Calculated properties

trigonal BInSb2 [P3m1, trigonal] by PET-OMat-S (machine-learned potential) => formation energy 0.34 eV per atom
Cd2SeTe [P3m1] by GW (G₀W₀@r²SCAN) => theoretical smallest direct gap 1.146 eV
trigonal S2Se4Ti2V [P3m1, trigonal], on the lattice of TaTi2S2Se4 by v2-sregTM => net magnetic moment 0.12 μB per atom
monoclinic F2H2OV2 [C2/c, monoclinic], +2.4% shear strain between [010] and [001] by optB88-vdW => largest spin moment on one atom 1.877 μB
InAl3N2Sb2 [Cmm2] by DFT-HSE06 => density of states within about 0.2 eV of the Fermi level 0.180 states/eV per atom
monoclinic As2Ca3Lu3PS3 [Cm, monoclinic] by DFT-r2SCAN => theoretical band gap 0.69 eV
ZnH12TeO9 [R3] by DFT-PBEsol => shear modulus (Hill average) 17.40 GPa, Young's modulus (Hill average) 45.96 GPa, elastic constant C11 89.36 GPa, elastic constant C12 45.36 GPa, elastic constant C13 17.24 GPa
orthorhombic Ba3Ga2Ge2 [Immm, orthorhombic] by DFT-PBEsol => volume 30.3 Å³ per atom
orthorhombic Cd3MgO4 [Cmmm, orthorhombic], Cmmm order by DFT-r2SCAN => volume 12.2 Å³ per atom
orthorhombic FeNi4Rh [Amm2, orthorhombic], +2% biaxial strain in the (001) plane by PET-OMat-S (machine-learned potential) => energy relative to the unstrained cell 9.089 meV/atom, mean in-plane stress, positive in tension 6.097 GPa
trigonal Cr2InLuO8 [P-3m1, trigonal] by DFT-PBEsol (remark: without LO-TO splitting) => highest zone-center phonon frequency 1015 cm⁻¹
AlGa2N2P [P3m1] by DFT-PBEsol => density of states within about 0.2 eV of the Fermi level 0.075 states/eV per atom
hexagonal InMo3O9 [P6mm, hexagonal] by DFT-HSE06 => theoretical band gap 0.00 eV
TiSe2 [Pbcn] by DFT-r2SCAN => volume 22.1 Å³ per atom [observed: TiSe2 (P-3m1): volume 21.60 Å³/atom (diffraction)]
tetragonal bilayer strontium ruthenate [I4/mmm, tetragonal], -2.4% biaxial strain in the (001) plane by DFT-r2SCAN => density of states within about 0.4 eV of the Fermi level 0.254 states/eV per atom, spin polarisation near the Fermi level -65.63 %, largest spin moment on one atom 1.393 μB, energy relative to the unstrained cell 18.01 meV/atom, mean in-plane stress, positive in tension -8.597 GPa
orthorhombic AlMg6Zn [Cmmm, orthorhombic], P4/mmm order by DFT-r2SCAN => volume 20.1 Å³ per atom